Calculated properties

MACE-MPA-0 (machine-learned potential) run on Hf2ZrBa3O9 in P4/mmm finished: lowest optical phonon frequency at Γ (imaginary shown as negative) = 65.67 cm-1
EAM (force field) run on PtCuAg in P3m1 finished: bulk modulus = 147 GPa
PBE run on wurtzite AlSb in P63mc (remark: without LO-TO splitting) finished: highest optical phonon frequency at Γ = 312 cm-1 [measured: AlSb (F-43m): highest zone-centre phonon = 319 cm⁻¹ (infrared reststrahlen reflectivity)]
r²SCAN run on InGaAlN3 in P3m1 finished: calculated bandgap energy = 1.12 eV
LDA run on ScF3 in P-3m1, at 12 GPa (remark: doubtful; without LO-TO splitting) finished: highest optical phonon frequency at Γ = 554 cm-1 [measured: ScF3 (Pm-3m) at ambient pressure: highest zone-centre phonon = 520 cm⁻¹ (powder, infrared absorption band)]
LDA run on MoW3Se6Te2 in Pmm2, +2% uniaxial strain along [001], other dimensions held finished: reciprocal of the direction-averaged inverse hole effective mass = 0.988 m₀
PBE0@PBE run on wurtzite MgO in P6_3mc, -2.4% uniaxial strain along [1-100], other dimensions held finished: calculated bandgap energy = 5.98 eV [measured: unstrained MgO (magnesia, Fm-3m): band gap = 7.8 eV]
mBJ run on ZnHgPI in Pmm2, +2% biaxial strain in the (001) plane finished: conduction-band effective mass = 0.24 m₀